* Mg7In2 (P-31m), neutral Mg-on-In antisite, 27-atom cell: MS2 density of states within about 0.4 eV of the Fermi energy 0.389 states/eV per atom
* TaMoSe3Te (Pmm2): LDA+SOC density of states within about 0.4 eV of the Fermi energy 0.594 states/eV per atom
* hcp Al (P63/mmc): LAK density of states within about 0.4 eV of the Fermi energy 0.380 states/eV per atom
* MgLaPd2Ga (I-4m2): r²SCAN+SOC density of states within about 0.4 eV of the Fermi energy 0.555 states/eV per atom
* Zr3InC (Pm-3m): HSE06 hybrid DFT density of states within about 0.4 eV of the Fermi energy 0.400 states/eV per atom, Hill-averaged shear modulus GH 88.79 GPa, Hill Young's modulus EH 221.0 GPa, elastic stiffness constant C11 288.7 GPa, elastic stiffness constant C12 71.86 GPa, elastic stiffness constant C44 77.68 GPa
* CoPt (P2_1/m): r2SCAN meta-GGA density of states within about 0.4 eV of the Fermi energy 0.779 states/eV per atom, spin polarization near the Fermi level -68.45 %, maximum atom-resolved spin moment 2.133 Bohr magnetons [observed: CoPt (P4/mmm): ordered moment = 1.7 μB (powder, for Co, neutron diffraction)]
* Ti4O7 (P-1), V substituting for Ti (site 4 of 4), 1 in 16: r2SCAN meta-GGA density of states within about 0.4 eV of the Fermi energy 0.447 states/eV per atom, spin polarization near the Fermi level 56.39 %, maximum atom-resolved spin moment 1.896 Bohr magnetons
* Sc5Fe2Cu (Fmmm), neutral vacancy on the Fe sublattice, 32-atom supercell: HISS density of states within about 0.4 eV of the Fermi energy 0.684 states/eV per atom
* ScNbSi (P4/nmm): DFT-LDA (remark: doubtful: the average over energy may be far from the value at the Fermi level itself, and can even change the other way) density of states within about 0.4 eV of the Fermi energy 0.804 states/eV per atom
* CaYNi2As2 (P6_3/mmc), neutral vacancy on the Y sublattice, 36-atom supercell: r²SCAN+rVV10 density of states within about 0.4 eV of the Fermi energy 0.586 states/eV per atom
* Fe7Co (Pmmm), neutral vacancy on the Co sublattice, 32-atom supercell: DFT (PBEsol) density of states within about 0.4 eV of the Fermi energy 0.931 states/eV per atom, spin polarization near the Fermi level 20.96 %, total magnetization of the cell 67.84 Bohr magnetons, maximum atom-resolved spin moment 2.564 Bohr magnetons
* Zr5V2C2N5 (P1), neutral vacancy on the N sublattice (site 3 of 5), 28-atom supercell: r2SCAN meta-GGA (remark: doubtful: the cells may differ in a second way, such as a distortion that only some of them made, so their differences needn't come from the stated change) density of states within about 0.4 eV of the Fermi energy 0.359 states/eV per atom
* TiTa3Nb2Ge3 (R3): optB88-vdW density of states within about 0.4 eV of the Fermi energy 0.566 states/eV per atom
* WMo (R3), neutral W vacancy (14-fold site), 32-atom cell: DFT (PBEsol) density of states within about 0.4 eV of the Fermi energy 0.633 states/eV per atom
* Ta2MoAlN2 (P2_1/m), Ta-site W (site 1 of 2), on 1 of 8 sublattice sites: r2SCAN meta-GGA density of states within about 0.4 eV of the Fermi energy 0.379 states/eV per atom
* Y8Ge3PS4 (R-3m): HSE06 hybrid DFT density of states within about 0.4 eV of the Fermi energy 0.156 states/eV per atom